First-principles data

## HfGeSi2O8 (C222)
DFT-PBE results
volume: 11 Å³/atom

## AlN (F-43m), +1% biaxial strain in the (111) plane
DFT-r2SCAN results
remark: without LO-TO splitting
top optical phonon: 656 cm-1
measured: AlN (F-43m): highest zone-centre phonon = 646 cm⁻¹ (film, infrared spectroscopic ellipsometry)

## TiMoSe3Te (P3m1)
rSCAN results
remark: doubtful: it includes the strain energy of another functional's geometry
energy of formation: -0.8 eV/atom

## In2Sc4N3Sb3 (P3m1)
r²SCAN+rVV10 results
energy of formation: -0.7 eV/atom

## La2MnFeO6 (P4/mmm)
CHGNet 0.3.0 (machine-learned potential) results
volume: 12 Å³/atom

## ordered HfS0.5Se1.5 (P-3m1), P-3m1 chemical order, 25% hetero-pairs
DFT (LDA) results
remark: doubtful: it includes the strain energy of another functional's geometry
energy of formation: -1.4 eV/atom

## ZnMnTe2 (Cm)
DFT-PBEsol results
density: 5.454 g/cm³
mean distance to the nearest neighbour: 2.631 Å
lattice constant a: 7.379 Å
lattice constant b: 4.334 Å
lattice constant c: 7.558 Å
β of the conventional cell: 108.9 °

## Ga3Al2BN6 (P3m1)
PET-OMAD-S (machine-learned potential) results
shear modulus (Hill average): 73.55 GPa
Young's modulus (Hill average): 196.8 GPa
elastic constant C11: 287.9 GPa
elastic constant C12: 199.7 GPa
elastic constant C13: 101.5 GPa
elastic constant C33: 444.1 GPa

## WVO4 (Cmmm)
PET-OMat-S (machine-learned potential) results
remark: doubtful: it relaxed to a cell whose proportions differ from the given one's by over 8%
bulk modulus: 211 GPa

## LaBiAl2O6 (P4_2/mcm), -1% biaxial strain parallel to (001)
DFT-PBEsol results
volume: 11 Å³/atom

## NbMo (R-3m)
PET-OMat-S (machine-learned potential) results
remark: without LO-TO splitting
top optical phonon: 206 cm-1

## AlB5N6 (Amm2), pressure: 6 GPa
rev-vdW-DF2 results
calculated band gap: 1.7 eV

## LiZnP (lithium zinc phosphide) (F-43m), +1% biaxial strain parallel to (001)
DFT-PBE results
calculated smallest direct gap: 1.404 eV

## O3-NaRhO2 (R-3m), +0.75% biaxial strain in the (0001) plane
DFT-PBEsol results
energy relative to the unstrained cell: 1.015 meV/atom
mean in-plane stress, positive in tension: 2.288 GPa

## ordered Hf0.25Ti0.75O2 (P-4m2), -0.5% biaxial strain parallel to (100)
GFN1-xTB (tight binding) results
energy relative to the unstrained cell: -0.257 meV/atom
mean in-plane stress, positive in tension: 0.305 GPa

## TiTaAlC (P-3m1), +3% biaxial strain parallel to (0001)
DFT-PBE results
calculated band gap: 0.0 eV

## Pb3Ti2SnO9 (Pm)
rSCAN results
energy of formation: -2.3 eV/atom

## Janus SnSSe, P3m1 chemical order, 50% hetero-pairs
PET-OMat-S+D3(BJ) (machine-learned potential) results
energy relative to the P3m1 order with 20% unlike pairs: 2.517 meV/atom

## Mg3CdZn2S6 (P3m1)
DFT-PBE results
calculated band gap: 1.9 eV

## In2AlP2As (Imm2)
DFT (LDA) results
density: 4.552 g/cm³
mean distance to the nearest neighbour: 2.425 Å
lattice constant a: 4.086 Å
lattice constant b: 12.19 Å
lattice constant c: 5.764 Å
mean distance from the Al site to its 4 nearest neighbours: 2.402 Å

## CoPt (P63/mmc), spins ferromagnetic
WC results
net moment: 1.1 μB/atom
measured: CoPt (L1_0, P4/mmm): saturation moment per atom = 0.95 μB (sample only partially ordered, neutron diffraction)

## Ga2B2N3P (Pmm2), same cell size and shape as Al2B2N3P
DFT (LDA) results
calculated band gap: 0.9 eV

## ordered Ga0.5Al0.5N (P4/mmm)
DFT-PBEsol results
calculated band gap: 1.0 eV

## BaAuInAs2 (P3m1), uniaxial strain ε = -3% along [0001]
MACE-MPA-0 (machine-learned potential) results
energy relative to the unstrained cell: 3.458 meV/atom
uniaxial stress, positive in tension: -1.357 GPa

## CoIn2TiO6 (P-6m2)
DFT-PBEsol results
net moment: 0.1 μB/atom

## CsW3Cl9 (P-3), -1.6% biaxial strain parallel to (0001)
DFT-PBEsol results
calculated band gap: 0.0 eV

## PtO2 (platinum dioxide), freestanding sheet
DFT (LDA) results
calculated band gap: 1.6 eV

## rock salt lithium bromide (Fm-3m), pressure: 1.5 GPa
DFT-r2SCAN results
mean electron mass: 0.37 m_e

## ordered Hf0.75Ti0.25S0.25Se1.75, freestanding sheet, ε_biax = +1% in plane
DFT-PBEsol results
electron affinity: 5.3 eV

## ordered Ge1.5Si1.5N4 (Imm2), +3% biaxial strain parallel to (001)
PBE0@PBE results
calculated smallest direct gap: 3.785 eV

## LiHP2O6 (R32)
DFT-PBEsol results
volume: 7 Å³/atom

## ordered Sn0.25Si0.25Ge0.5 (P-4m2)
DFT-HSE06 results
calculated band gap: 0.6 eV